Calculated properties

We ran GGA-PBEsol on Fe4Co (C2/m) and found that its a is 11.53 angstrom, its cell length b is 3.956 angstrom, its c-axis lattice parameter is 2.429 angstrom, its calculated density is 8.545 g/cm^3, its average nearest-neighbour interatomic distance is 2.416 angstrom and its β (conventional cell) is 98.02 degrees.
When MgGeN2 (P3m1) (under -2.25% of biaxial strain in the (0001) plane (on the ordered crystal's own axes)) is calculated with GGA-PBEsol, the a is 3.141 angstrom and the c-axis lattice parameter is 5.423 angstrom.
When a P atom occupying a Se lattice site (P_Se) in cadmium indium selenide (CdIn2Se4) (P-42m) (sublattice concentration 1/16) is calculated with r2SCAN meta-GGA, the a is 5.824 angstrom, the c-axis lattice parameter is 6.061 angstrom, the mean dopant-site bond length (CN = 3) is 2.536 angstrom and the volume change per atom is 0.103 %.
When ordered Cd0.5Hg0.5Se (Pmn2_1) is calculated with GGA-PBE, the a is 4.407 angstrom, the cell length b is 8.807 angstrom and the c-axis lattice parameter is 6.228 angstrom.
We ran GGA-PBEsol on titanium orthosilicate (TiSiO4) (F-43m) and found that its a is 7.905 angstrom.
We ran rev-vdW-DF2 on Ga substituting for Pt in Pt3TeSe5 (P31m) (1 in 9) and found that its a is 6.620 angstrom, its c-axis lattice parameter is 5.129 angstrom, its mean dopant-site bond length (CN = 6) is 2.617 angstrom and its volume change per atom is 1.106 %.
When a S atom occupying a N lattice site (S_N) (site 2 of 2) in beta-silicon nitride (P6_3/m) (sublattice concentration 1/16) is calculated with GGA-PBEsol, the a is 7.754 angstrom, the c-axis lattice parameter is 2.946 angstrom, the mean dopant-site bond length (CN = 3) is 2.152 angstrom and the volume change per atom is 4.569 %.
We ran r²SCAN+rVV10 on C substituting for N (site 2 of 7) in Al4B4N7As (Pm) (14.3% C) and found that its a is 7.189 angstrom, its cell length b is 2.801 angstrom, its c-axis lattice parameter is 9.910 angstrom, its mean separation between the doped site and its nearest neighbour (NN) is 1.506 angstrom and its volume change per atom is 1.051 %.
We ran GGA-PBEsol on a Mn atom occupying a Co lattice site (Mn_Co) in Co2ZrSi2 (I4/mmm) (sublattice concentration 1/10) and found that its a is 3.727 angstrom, its c-axis lattice parameter is 9.526 angstrom, its mean dopant-site bond length (CN = 4) is 2.228 angstrom and its volume change per atom is 0.599 %.
When Nb substituting for Ti in TiTaC2 (P4/mmm) (1 in 8) is calculated with r2SCAN meta-GGA, the a is 3.126 angstrom, the c-axis lattice parameter is 4.405 angstrom, the mean dopant-site bond length (CN = 6) is 2.238 angstrom and the volume change per atom is 0.586 %.
When a Zn atom occupying a Sn lattice site (Zn_Sn) in cubic tin monophosphide (sublattice concentration 1/16) is calculated with GGA-PBEsol, the a is 5.483 angstrom, the mean dopant-site bond length (CN = 6) is 2.665 angstrom and the volume change per atom is -1.780 %.
When Nb substituting for Ge (site 1 of 2) in HfZrGe2O8 (I-4) (1 in 4) is calculated with GGA-PBE, the a is 4.962 angstrom, the c-axis lattice parameter is 10.59 angstrom, the mean dopant-site bond length (CN = 4) is 1.949 angstrom and the volume change per atom is 2.021 %.
When MoReS4 (Pm) is calculated with PBE+D3(BJ), the a is 5.460 angstrom, the cell length b is 3.113 angstrom, the c-axis lattice parameter is 6.279 angstrom, the calculated density is 6.668 g/cm^3, the average nearest-neighbour interatomic distance is 2.385 angstrom and the β (conventional cell) is 106.8 degrees.
When a Ta atom occupying a Ti lattice site (Ta_Ti) in ordered Zr0.5Ti0.5Si (Pmn2_1) (12.5% Ta-doped) is calculated with r2SCAN meta-GGA, the a is 3.716 angstrom, the cell length b is 6.753 angstrom, the c-axis lattice parameter is 5.174 angstrom, the mean dopant-site bond length (CN = 7) is 2.666 angstrom and the volume change per atom is 0.026 %.
We ran r²SCAN+D3(BJ) on TiSnS3Se (P3m1) and found that its a is 3.582 angstrom and its c-axis lattice parameter is 23.83 angstrom.
When a Mn atom occupying a Ti lattice site (Mn_Ti) (site 1 of 2) in Ti2TaMoSe8 (Pmm2) (sublattice concentration 1/4) is calculated with rev-vdW-DF2, the a is 3.410 angstrom, the cell length b is 12.67 angstrom, the c-axis lattice parameter is 5.911 angstrom, the mean dopant-site bond length (CN = 6) is 2.499 angstrom and the volume change per atom is -1.377 %.
When an Al atom occupying a Ni lattice site (Al_Ni) in BaNiS2 (P4/nmm) (12.5% Al-doped) is calculated with GGA-PBE, the a is 4.446 angstrom, the c-axis lattice parameter is 8.983 angstrom, the mean dopant-site bond length (CN = 5) is 2.372 angstrom and the volume change per atom is 1.737 %.
We ran GGA-PBEsol on a Pb atom occupying an In lattice site (Pb_In) (site 1 of 2) in YIn3N4 (Pmmm) (8.33% Pb-doped) and found that its a is 3.356 angstrom, its cell length b is 4.777 angstrom, its c-axis lattice parameter is 6.617 angstrom, its mean dopant-site bond length (CN = 6) is 2.402 angstrom and its volume change per atom is 1.776 %.
We ran PBE+D3(BJ) on a Sb atom occupying a Bi lattice site (Sb_Bi) (site 3 of 3) in tsumoite (bismuth monotelluride) (sublattice concentration 1/18) and found that its a is 4.410 angstrom, its c-axis lattice parameter is 23.81 angstrom, its mean dopant-site bond length (CN = 3) is 2.987 angstrom and its volume change per atom is -0.308 %.
We ran GGA-PBEsol on NaInSe2 (R-3m) and found that its a is 3.966 angstrom and its c-axis lattice parameter is 20.88 angstrom. Measurements on NaInSe2 (R-3m) find a = 3.972, c = 20.89 Å (powder, X-ray diffraction).
We ran r2SCAN meta-GGA on Ga substituting for Pt (site 2 of 3) in IrPt3Si4 (Pm) (8.33% Ga) and found that its a is 5.516 angstrom, its cell length b is 3.614 angstrom, its c-axis lattice parameter is 5.982 angstrom, its mean dopant-site bond length (CN = 10) is 2.705 angstrom and its volume change per atom is 0.706 %.
When Sr substituting for Ba in BaHfCCl (R3m) (25% Sr) is calculated with GGA-PBE, the a is 3.572 angstrom, the c-axis lattice parameter is 22.43 angstrom, the mean dopant-site bond length (CN = 3) is 2.775 angstrom and the volume change per atom is -1.353 %.
When Fe substituting for Mo (next to 6 S) in Mo2S3Se (R3m) (1 in 8) is calculated with PBE+D3(BJ), the a is 3.185 angstrom, the c-axis lattice parameter is 36.15 angstrom, the mean dopant-site bond length (CN = 6) is 2.333 angstrom and the volume change per atom is -0.648 %.
We ran GGA-PBE on C54 titanium disilicide (Fddd) (-3% biaxial strain in the (010) plane) and found that its a is 4.663 angstrom, its cell length b is 8.302 angstrom and its c-axis lattice parameter is 8.312 angstrom. As measured, TiSi2 (Fddd) has a = 4.8, b = 8.268, c = 8.552 Å (diffraction, on the paper's own axes).
When a Se atom occupying a Cl lattice site (Se_Cl) in SiPCl (P1) (sublattice concentration 1/10) is calculated with PBE+D3(BJ), the a is 5.517 angstrom, the cell length b is 5.571 angstrom, the c-axis lattice parameter is 6.152 angstrom, the mean separation between the doped site and its nearest neighbour (NN) is 2.277 angstrom and the volume change per atom is -2.997 %.
We ran rev-vdW-DF2 on In substituting for Pt (site 2 of 3) in Pt3SSe5 (P3m1) (1 in 12) and found that its a is 3.769 angstrom, its c-axis lattice parameter is 14.94 angstrom, its mean dopant-site bond length (CN = 6) is 2.675 angstrom and its volume change per atom is 1.302 %.
We ran GGA-PBE on NbZrZn2 (Cmm2) and found that its a is 4.158 angstrom, its cell length b is 4.145 angstrom, its c-axis lattice parameter is 8.111 angstrom, its calculated density is 7.482 g/cm^3, its average nearest-neighbour interatomic distance is 2.775 angstrom and its mean interatomic distance between niobium and its 12 nearest neighbouring atoms is 2.977 angstrom.
We ran r2SCAN meta-GGA on a Bi atom occupying a Ti lattice site (Bi_Ti) in Ti2HfCN2 (P-3m1) (sublattice concentration 1/8) and found that its a is 3.170 angstrom, its c-axis lattice parameter is 7.692 angstrom, its mean dopant-site bond length (CN = 6) is 2.379 angstrom and its volume change per atom is 5.997 %.
We ran GGA-PBEsol on ordered AgIn0.5Ga0.5Se2 (C2) (+2.4% biaxial strain in the (110) plane) and found that its a is 8.263 angstrom, its cell length b is 11.80 angstrom and its c-axis lattice parameter is 5.987 angstrom.
We ran rev-vdW-DF2 on ordered Hf0.5Zr0.5SeTe (P2/m) and found that its a is 6.540 angstrom, its cell length b is 3.836 angstrom, its c-axis lattice parameter is 6.626 angstrom, its calculated density is 6.829 g/cm^3, its average nearest-neighbour interatomic distance is 2.749 angstrom and its β (conventional cell) is 92.47 degrees.
When tin dioxide (SnO2) (P3_221) is calculated with r2SCAN meta-GGA, the a is 5.256 angstrom and the c-axis lattice parameter is 6.245 angstrom.
When In3GaP4 (P-43m) is calculated with r2SCAN meta-GGA, the a is 5.791 angstrom.